When C6F15P (R-3) at ambient pressure is measured, the volume is 12.85 Å³/atom (100 K, diffraction). With HSE06+D3, we obtain for C6F15P (space group R-3) (at 1.5 GPa) a cell volume per atom of 11.6 Å³/atom.
With PET-MAD-S 1.6 (machine-learned potential), we obtain for ZnHg2STe2 (space group P3m1) a softest optical mode frequency at q = 0 (negative if unstable) of 18.39 1/cm.
With AM05, we obtain for Na2ZnSnSe4 (space group I-42m) a ΔEf of -0.75 eV per atom.
With SG4, we obtain for TiSi (space group Cmmm) (+1.5% uniaxial strain along [001]) a softest optical mode frequency at q = 0 (negative if unstable) of 151.6 1/cm.
With r²SCAN, we obtain for YTaN2 (space group P3m1) (P3m1 order with 25% unlike pairs) a cell volume per atom of 12.3 Å³/atom.
With r²SCAN+rVV10, we obtain for Co3Ge (space group P63/mmc) a ΔEf of 0.03 eV per atom.
With GFN1-xTB (tight binding), we obtain for In3Al2P3As2 (space group R3m) (-3.6% biaxial strain in the (0001) plane) a cell volume per atom of 23.4 Å³/atom.
With r²SCAN, we obtain for Nb2Co (space group P-3m1) (-2% biaxial strain in the (0001) plane) a computed band gap of 0.00 eV.
Calculations on ZnYGaSe2Te2 (space group C2) with HSE yield a computed band gap of 1.81 eV.
With GGA-PBEsol, we obtain for V4Mo3Ru2 (space group P-3m1) (at 2 GPa) a computed band gap of 0.00 eV.
Experimentally, PbHfO3 (perovskite, Pbam) has a band gap of 3.4 eV (optical measurement). Calculations on cubic PbHfO3 with GW (G0W0 from r²SCAN) yield a computed min. direct gap of 3.241 eV and a median of the energy distribution of optical transitions of 6.978 eV.
Calculations on BaCa3Rh6Cu2 (space group R3m) with r²SCAN+rVV10 yield a computed band gap of 0.00 eV.
With PET-OMat-S (machine-learned potential), we obtain for RuFe3Al4 (space group P4/mmm) a softest optical mode frequency at q = 0 (negative if unstable) of 113.6 1/cm.
With GGA-PBEsol, we obtain for SrBF5 (space group Pmn21) an electron band mass of 0.60 m_e.
Experimentally, AgGaSe2 (I-42d) has a formation enthalpy of -239.4 kJ/mol (298 K, EMF). Calculations on AgGaSe2 (space group P42/m) with HSE yield a ΔEf of -0.53 eV per atom.
Calculations on HfW2N (space group P4/nmm) with AM05 yield a density of states N(E) averaged over approximately EF ± 0.2 eV of 0.498 states/eV per atom.
With PBEsol+SOC, we obtain for AgHoO2 (space group R-3m) (remark: not the ground state) a magnetic moment of 0.97 μ_B/atom.
With HSE, we obtain for Mo2C (space group Pbcn) (+1.5% biaxial strain in the (100) plane) a cell volume per atom of 12.4 Å³/atom.
Calculations on TaV3Ge8 (space group Immm) with r²SCAN yield a density of states N(E) averaged over approximately EF ± 0.4 eV of 0.404 states/eV per atom.
With GGA-PBEsol, we obtain for BaYMn4P4 (space group P4/mmm) a density of states N(E) averaged over approximately EF ± 0.2 eV of 0.777 states/eV per atom, a spin polarization near the Fermi level of -29.25 %, a max. atomic spin moment ms of 1.303 μ_B, a MAE (positive for easy axis) of 0.083 meV atom⁻¹, a uniaxial magnetocrystalline anisotropy constant Ku (positive for easy axis) of 0.839 MJ/m³ and a M_orb for the most magnetic atomic species of 0.013 μ_B.
Calculations on Cu3FePdNi3 (space group P4mm) with r²SCAN (remark: doubtful: it includes the strain energy of another functional's geometry) yield a ΔEf of 0.02 eV per atom.
With r²SCAN, we obtain for TiMn4Al (space group F-43m) (-3% biaxial strain in the (111) plane) a cell volume per atom of 11.7 Å³/atom.
Measurements on MgSiP2 (I-42d) find a band gap of 2.34 eV (chalcopyrite, UV-vis-NIR transmittance). With DD-PBE0, we obtain for chalcopyrite MgSiP2 a computed min. direct gap of 1.915 eV and a median of the energy distribution of optical transitions of 5.331 eV.
Measurements on unstrained RuAl2 (Fddd) find a band gap of 0.3 eV (polycrystal, 95% dense, Arrhenius fit of resistivity above 500 K). With r²SCAN, we obtain for RuAl2 (space group I4/mmm) (+2% uniaxial strain along [110]) a computed band gap of 0.00 eV.
Calculations on In2CS (space group I-42d) (+3% uniaxial strain along [110]) with GGA-PBEsol yield a directionally averaged hole effective mass (harmonic mean) of 0.155 m_e, a median of the energy distribution of optical transitions of 4.279 eV, an energy relative to the unstrained structure of 5.295 meV atom⁻¹ and a uniaxial stress σ (positive in tension) of 2.783 GPa.
Calculations on KMg4Sb3 (space group R-3m) with r²SCAN yield a directionally averaged hole effective mass (harmonic mean) of 0.313 m_e.
Calculations on Y4AsSb2Se (space group Imma) (Imma order with 62% unlike pairs) with r²SCAN yield a density of states N(E) averaged over approximately EF ± 0.4 eV of 0.248 states/eV per atom and an energy relative to the P2/m ordering of 20.62 meV atom⁻¹.
Calculations on Mn2CoAl3 (space group P4/mmm) (-3% biaxial strain in the (001) plane) with rSCAN yield a magnetic moment of 0.84 μ_B/atom.
Calculations on Zr6In2N (space group P4/mmm) with GGA-PBEsol yield a ΔEf of -0.67 eV per atom.
Calculations on BaSrTiRuO6 (space group F-43m) (+1.5% uniaxial strain along [111]) with PET-OMat-S (machine-learned potential) yield a cell volume per atom of 12.8 Å³/atom.
Calculations on NiCo2 (space group Fd-3m) with BEEF-vdW yield a K0 of 172 GPa.
Calculations on CdHfPd2 (space group Fm-3m) with BLYP yield a K0 of 125 GPa.